First-principles data

compound; space group; case; theory; result; observed
FeSi2; #123; zirconium atom occupying an iron lattice site, sublattice concentration 1/8; AM05; density of states within about 0.4 eV of the Fermi energy 0.572 states/eV per atom; -
Sc2IrAl; P4/mmm; -; vdW-DF2; density of states within about 0.4 eV of the Fermi energy 0.501 states/eV per atom; -
ordered MoOI3.5Cl0.5; #1; -; rev-vdW-DF2; density of states within about 0.4 eV of the Fermi energy 0.543 states/eV per atom; -
Pt3NiAl5; #156; neutral nickel interstitial, supercell of 36 atoms; PBEsol; density of states within about 0.4 eV of the Fermi energy 0.537 states/eV per atom; -
Mn6GeGa; #38; -; r2SCAN; "density of states within about 0.4 eV of the Fermi energy 0.633 states/eV per atom; spin polarization near EF 14.78 %; highest spin moment of any atom 2.759 μ_B"; -
TiPd6In; #123; neutral titanium-on-palladium antisite defect (next to 8 Pd and 4 Ti), supercell of 32 atoms; rMS-RPBEl; density of states within about 0.4 eV of the Fermi energy 0.433 states/eV per atom; -
Y3Al2; #127; neutral aluminum-on-yttrium antisite defect (4-fold site), supercell of 30 atoms; r2SCAN+SOC; density of states within about 0.4 eV of the Fermi energy 0.910 states/eV per atom; -
TiVCSi; #25; neutral missing titanium atom (4-fold site), supercell of 32 atoms; PBEsol; density of states within about 0.4 eV of the Fermi energy 0.655 states/eV per atom; -
Ba3Sc2ZrO9; P-3m1; Mg substituting for Sc, 16.7% Mg; r2SCAN+D3(BJ)-ATM; density of states within about 0.4 eV of the Fermi energy 0.869 states/eV per atom; -
TiIr2Ga; #123; neutral titanium-on-iridium antisite defect, supercell of 32 atoms; HISS; density of states within about 0.4 eV of the Fermi energy 0.281 states/eV per atom; -
Hf2Ge; #140; -; PBEsol; density of states within about 0.4 eV of the Fermi energy 0.436 states/eV per atom; -
Zr8C3N4; #12; neutral carbon-on-nitrogen antisite defect (site 3 of 3), supercell of 30 atoms; HSE06; density of states within about 0.4 eV of the Fermi energy 0.184 states/eV per atom; -
Rh21Ni2Pt; #71; -; r2SCAN; "density of states within about 0.4 eV of the Fermi energy 1.306 states/eV per atom; spin polarization near EF -1.48 %; highest spin moment of any atom 1.061 μ_B; mixing energy relative to Rh7Pt and Rh7Ni in the Fm-3m structure 3.834 meV atom⁻¹"; -
LaRhP; I41md; Ba substituting for La, 1 in 10; r2SCAN+SOC; density of states within about 0.4 eV of the Fermi energy 0.555 states/eV per atom; -
Ni5Al; P-62m; -; WC; "density of states within about 0.4 eV of the Fermi energy 1.526 states/eV per atom; spin polarization near EF -11.07 %; highest spin moment of any atom 0.119 μ_B"; -
ordered PtTe0.5Se0.5; #187; -; LDA (VWN); density of states within about 0.4 eV of the Fermi energy 0.565 states/eV per atom; -
Ca3Pt2Rh2Ge4; Immm; neutral Ca vacancy (12-fold site), 33-atom cell; HSE06; density of states within about 0.4 eV of the Fermi energy 0.316 states/eV per atom; -
MgLa2Pt3Sn4; #21; bismuth atom occupying a tin lattice site (site 3 of 3), sublattice concentration 1/12; r2SCAN; density of states within about 0.4 eV of the Fermi energy 0.353 states/eV per atom; -
Sr3Ta2TiO9; #164; neutral missing strontium atom (site 1 of 2), supercell of 45 atoms; HISS; density of states within about 0.4 eV of the Fermi energy 0.184 states/eV per atom; -
LaYAuSi3; #69; cadmium atom occupying a gold lattice site, sublattice concentration 1/4; r2SCAN; density of states within about 0.4 eV of the Fermi energy 0.332 states/eV per atom; -
Ca2Cu8Al15Pb; #5; -; r2SCAN; density of states within about 0.4 eV of the Fermi energy 0.233 states/eV per atom; -
InBPAs; #25; -; HSE12s; density of states within about 0.4 eV of the Fermi energy 0.021 states/eV per atom; -
Ta3WTi2C6; #2; neutral missing tantalum atom (site 1 of 2), supercell of 24 atoms; HSE06; density of states within about 0.4 eV of the Fermi energy 0.215 states/eV per atom; -
La2ScZrAs4; P2/m; -; r2SCAN; density of states within about 0.4 eV of the Fermi energy 0.280 states/eV per atom; -
YScZnIn; #131; -; HISS; "density of states within about 0.4 eV of the Fermi energy 0.492 states/eV per atom; Hill-averaged shear modulus GH 40.40 GPa; E_Hill 101.6 GPa; elastic constant C11 143.8 GPa; elastic constant C12 8.19 GPa; elastic constant C13 58.56 GPa"; -
Sn3Ge4Si5; #1; -; HSEsol; density of states within about 0.4 eV of the Fermi energy 0.044 states/eV per atom; -
RbIn4; #139; neutral missing indium atom (5-fold site), supercell of 25 atoms; r2SCAN; density of states within about 0.4 eV of the Fermi energy 0.395 states/eV per atom; -
Sc6PtBi2; P31m; neutral Pt-on-Bi antisite, 27-atom cell; optB88-vdW; density of states within about 0.4 eV of the Fermi energy 1.182 states/eV per atom; -
TaPd; #129; gadolinium atom occupying a tantalum lattice site, sublattice concentration 1/16; r2SCAN; "density of states within about 0.4 eV of the Fermi energy 0.486 states/eV per atom; spin polarization near EF 0.05 %; cell spin magnetic moment 7.045 μ_B; highest spin moment of any atom 7.013 μ_B"; -
Sr2LaFe3O9; #164; -; r2SCAN+rVV10; "density of states within about 0.4 eV of the Fermi energy 0.218 states/eV per atom; spin polarization near EF -13.80 %; highest spin moment of any atom 3.370 μ_B"; Sr2LaFe3O9 (P-3c1): ordered moment = 2.53 μB (for Fe, 5 K, neutron powder diffraction)
Mn4AuC2As; P-6m2; Ti substituting for Mn (site 1 of 2), 1 in 16; HSE03; "density of states within about 0.4 eV of the Fermi energy 0.385 states/eV per atom; spin polarization near EF -16.34 %; cell spin magnetic moment 44.47 μ_B; highest spin moment of any atom 3.308 μ_B"; -
Mg3Zn8Al; #160; -; AM05; density of states within about 0.4 eV of the Fermi energy 0.300 states/eV per atom; -